First-principles data

When As2Te2Se in R-3m, No. 166 is calculated with r2SCAN+rVV10, the B0 is 36 GPa.
When Sc4GaS3 in P63/mmc is calculated with r²SCAN, the B0 is 96 GPa.
When the potassium strontium magnesium antimonide K2SrMgSb2 in Pmc2_1, No. 26 is calculated with Boltzmann equation in r2SCAN+rVV10, the relative coherence contribution to the lattice thermal conductivity at 300 K (BTE, r2SCAN) is 8.32 %, the ratio of largest to smallest principal lattice thermal conductivity at 300 K from the phonon Boltzmann equation at the r²SCAN level is 1.87, the lattice thermal conductivity along the least conductive direction at 300 K (BTE, r2SCAN) is 0.87 W/m-K, the mean fractional phonon linewidth at T = 300 K from r²SCAN Boltzmann transport calculations is 1.86 % and the κl,avg (300 K, phonon BTE, r2SCAN) is 1.29 W/m-K.
When the barium titanium sulfide Ba3TiS5 in I4/mcm, No. 140 is calculated with r²SCAN, the lattice thermal conductivity along the most conductive direction at 300 K (BTE, r2SCAN) is 0.68 W/m-K.
When Ac3Al2Sn2 in Immm is calculated with r2SCAN+rVV10, the formation energy per atom is -0.7 eV atom⁻¹.
When Ag2InGaS4 in I-4 is calculated with r2SCANh (remark: without LO-TO splitting), the highest-frequency Γ mode without LO–TO splitting is 351 cm⁻¹.
When the sodium aluminum rhodium oxide Na2AlRhO4 in C2/m, No. 12 is calculated with r²SCAN, the formation energy per atom is -2.1 eV atom⁻¹.
When Mg2Cd2TeSe3 in C2, No. 5 is calculated with HSEsol, of the electrons alone, at long wavelengths, the Δn is 0.007 and the refractive index (RI) is 2.317.
We ran the Bethe-Salpeter equation for an X-ray absorption spectrum (on r2SCAN's bands) on the strontium bismuth oxide SrBi2O6 in P-31m, No. 162 and found that its BSE-calculated cross-section σ at the first peak of the oxygen K-edge NEXAFS spectrum is 2.51 Mb.
When the thallium yttrium telluride TlY5Te4 in I4/m, No. 87 is calculated with PBEsol, the electrical resistivity due to phonon scattering at 300 K along the least resistive direction, with spin-orbit interaction is 37.26 μΩ-cm, the resistivity anisotropy ρ_max/ρ_min with SOC is 1.25, the Ziman resistivity ρe-ph at T = 77 K with spin-orbit coupling (SOC) is 8.24 μΩ-cm, the relative temperature coefficient of the electron-phonon resistivity, d(ln ρ)/dT, at 300 K with spin-orbit coupling (SOC) is 0.349 % per K, the τ_Drude (300 K, SOC) is 10.7 fs and the unscreened plasma energy ħω_p (PBEsol, spin-orbit interaction included) is 3.27 eV.
When the scandium tin boride Sc3SnB in Pm-3m, No. 221 is calculated with r²SCAN, the calculated band gap Eg is 0.0 eV.
When KNi2Se2 (I4/mmm) is measured, the band gap is 0 eV (metallic, no gap). When the potassium nickel selenide KNi2Se2 in I4/mmm, No. 139 is calculated with revTPSS, the calculated band gap Eg is 0.0 eV.
We ran r²SCAN on Y6P5 in C2/m and found that its r2SCAN square-wire resistivity ρ (w = 8 nm, T = 300 K, any SOC correction included) is 59.5 μΩ-cm, its τ_Drude (300 K, r2SCAN, SOC-corrected where applicable) is 31.8 fs, its phonon-limited resistivity at 77 K from the Ziman formula (r2SCAN, including any spin-orbit correction) is 2.57 μΩ-cm, its r2SCAN plasma frequency is 2.56 eV, its (1/ρ)(dρ/dT) of the phonon-limited resistivity at 300 K in r2SCAN with any SOC correction is 0.390 % per K and its resistivity anisotropy ρ_max/ρ_min (r2SCAN, with any spin-orbit correction) is 1.20.
We ran r2SCAN+U on Li4V7O12 in C2/m and found that its formation energy per atom is -2.4 eV atom⁻¹.
We ran DD-r2SCANH with spin-orbit coupling on the bismuth magnesium oxide Bi4MgO9 in P2/c, No. 13 and found that its smallest vertical gap relative to the band gap Eg, both from DD-r2SCANH is 0.18 eV.
We ran r²SCAN on a BaSrCeZrO6(112) slab in P-1, No. 2 and found that its surface energy is 1.1 J m-2.
We ran LDA on the magnesium indium selenide Mg2In2Se5 in P-3m1, No. 164 (compare: mixture) and found that its calculated Kohn–Sham gap in the local-density approximation (LDA) is 0.50 eV.
We ran optB86b-vdW on β-indium(II) selenide and found that its average volume per atom is 30 Å³ per atom.
When a (023)-oriented surface of lanthanum sulfide LaS5 in Cmcm, No. 63 is calculated with r2SCAN+D4, the work function is 5.6 eV.
We ran r2SCAN+U on the gadolinium copper tungsten oxide GdCuW2O8 in P-1, No. 2 (remark: with a line 89% as strong at 816 cm⁻¹) and found that its frequency ω of the phonon with the highest infrared intensity is 591 cm⁻¹.
When chalcopyrite-type LiPN2 is calculated with r²SCAN, the calculated density is 2.95 g cm⁻³, the E_compound − E_competing phases is -212 meV/atom and the cohesion energy is 4.60 eV atom⁻¹.
We ran r²SCAN on the calcium tin oxide Ca9Sn3O2 in P-3m1, No. 164 and found that its B0 is 49 GPa.
When the (100) surface of Ta (Im-3m) is measured, the work function is 4.1 eV (single crystal, (100) face, value recommended in a review of measurements). We ran r²SCAN on an alpha-elemental tantalum(100) slab and found that its work function is 3.8 eV.
We ran r²SCAN on ZrTi2O6 in P1 and found that its static k value is 54.
We ran r²SCAN on ordered Ba0.75Ca0.25Si2 in R32, No. 155 and found that its calculated density is 3.83 g cm⁻³, its E_compound − E_competing phases is 34 meV/atom and its cohesion energy is 4.21 eV atom⁻¹.
When Ba2O(SeO4) in C2/m, No. 12 is calculated with r2SCAN0, the net magnetization is 0.0 Bohr magnetons per atom.
When Bi2OTe2 in P4/nmm is calculated with rev-vdW-DF2, the net magnetization is 0.0 Bohr magnetons per atom.
When TmHg5 in Cmmm is calculated with r²SCAN, the B0 is 57 GPa.
We ran HSE06 on the copper magnesium oxide CuMg3O4 in Pm-3m, No. 221 and found that its maximum on-site magnetic moment is 0.75 Bohr magnetons, its magnetization is 0.00 T and its ferromagnetic stabilization energy relative to the lowest competing magnetic order is -90 meV per magnetic atom.
We ran Boltzmann equation in r2SCAN on Cu2SiTe3 in Cc and found that its ratio of largest to smallest principal lattice thermal conductivity at 300 K from the phonon Boltzmann equation at the r²SCAN level is 1.06, its lattice thermal conductivity along the least conductive direction at 300 K (BTE, r2SCAN) is 6.14 W/m-K, its r2SCAN average phonon linewidth-to-frequency ratio at 300 K is 1.3 % and its κl,avg (300 K, phonon BTE, r2SCAN) is 6.29 W/m-K.
When hcp cobalt metal is calculated with r2SCAN, with independent particles, the k_film(193 nm) is 1.42 and the refractive index n of the film at 193 nm is 1.11.
When AgCu2PSe4 in I-42m, No. 121 is calculated with r2SCAN, harmonic, the r2SCAN wavenumber of the lowest Γ-point optical phonon (negative when imaginary) is 21 cm⁻¹, the highest zone-centre mode frequency from r²SCAN, neglecting LO–TO splitting is 365 cm⁻¹, the lowest wavenumber of the cell-doubling phonons calculated with r2SCAN (negative if imaginary) is 32 cm⁻¹, the max. imag. phonon freq. (r2SCAN, listed as negative, 0 if none) is 0 cm⁻¹, the r²SCAN maximum phonon frequency ω_max is 384 cm⁻¹ and the average phonon frequency ⟨ω⟩ calculated with r2SCAN is 153 cm⁻¹.